Calculated properties

crystal & symmetry & case & functional & remark & result & experimental value \\
\hline
CsTlTiF$_{6}$ & P312, No. 149 & - & HSE06 & - & theoretical bandgap 5.26 eV & - \\
CdVAlO$_{4}$ & Imma, No. 74 & - & r2SCAN & - & highest zone-center phonon frequency of the computed cell 725.9 cm⁻¹; largest local spin magnetic moment μ$_{spin}$ 1.658 μ_B & - \\
KCuS & Pnma & - & r2SCAN & without LO-TO splitting & maximum zone-center phonon frequency (no LO-TO splitting) 421 cm⁻¹ & - \\
Pb$_{2}$ZrTiO$_{6}$ & Cm, No. 8 & -4.5% equibiaxial strain in (010) & PBEsol & - & theoretical minimum direct band gap 2.040 eV & - \\
Bi$_{2}$Se$_{3}$ & P2$_{1}$/m, No. 11 & -4.5% equibiaxial strain in (100) & HSE06 & - & theoretical minimum direct band gap 1.653 eV; elastic strain energy 23.16 meV/atom; average in-plane normal stress (+ tensile, − compressive) -2.380 GPa & unstrained Bi2Se3 (quintuple-layer structure, R-3m): band gap 0.3 eV (ARPES) \\
In$_{2}$NbVO$_{8}$ & P2, No. 3 & - & r2SCAN & - & Voigt–Reuss–Hill shear modulus 59.32 GPa; Hill Young's modulus E$_{H}$ 160.2 GPa; highest zone-center phonon frequency of the computed cell 818.0 cm⁻¹; Poisson's ratio ν$_{H}$ in the Hill approximation 0.351; longitudinal wave speed c$_{L}$ in a polycrystal 6.568 km s⁻¹; transverse elastic wave velocity in the polycrystal 3.148 km s⁻¹ & - \\
Ta$_{4}$Al$_{3}$ & P6/mmm, No. 191 & - & TM & - & formation energy from the elements -0.22 eV per atom & - \\
SrSnO$_{3}$ & R$\bar{3}$, No. 148 & - & PBEsol & - & atomic volume 14.7 Å3/atom & SrSnO3 (Pnma): volume 13.07 Å³/atom (diffraction) \\
RbNaZnS$_{2}$ & C2/c, No. 15 & under +5.4% shear between [010] and [100] & PBEsol & without LO-TO splitting & maximum zone-center phonon frequency (no LO-TO splitting) 330 cm⁻¹ & - \\
Ag$_{2}$CuSiTe$_{4}$ & I$\bar{4}$2m, No. 121 & uniaxial strain ∥ [001]: +3% & r2SCAN & - & average Poisson strain -1.276 % & - \\
Cs2NiF5 & P4/mmm & -3.6% uniaxial strain along [001] & rMS-RPBEl & - & largest local spin magnetic moment μ$_{spin}$ 0.751 μ_B & - \\
AgCuGa$_{2}$ & I4/mmm, No. 139 & - & r2SCAN-L & - & formation energy from the elements 0.10 eV per atom & - \\
GaB4As5 & Cm & - & r2SCAN & - & theoretical bandgap 0.78 eV & - \\
Sc$_{2}$C & P6$_{3}$mc, No. 186 & - & r2SCAN & - & average DOS within approximately ±0.2 eV of the Fermi level 0.691 states/eV per atom; Drude ħω_p (rms average over x, y and z) 2.075 eV; in-plane Drude plasma frequency 2.416 eV; ħω_p,c 1.116 eV; (ρλ)_avg over directions 22.99 10⁻¹⁶ Ω m²; bulk resistivity × MFP, basal plane 16.95 10⁻¹⁶ Ω m² & - \\
In2S3 & R-3c & +4.5% shear strain between [0001] and [1-100] & evGW0@r2SCAN & - & theoretical minimum direct band gap 1.728 eV & unstrained In2S3 (β, I41/amd): smallest direct gap 2.03 eV (300 K, optical) \\
CaVBr5Cl & P1 & - & r2SCANh & - & largest local spin magnetic moment μ$_{spin}$ 1.076 μ_B & - \\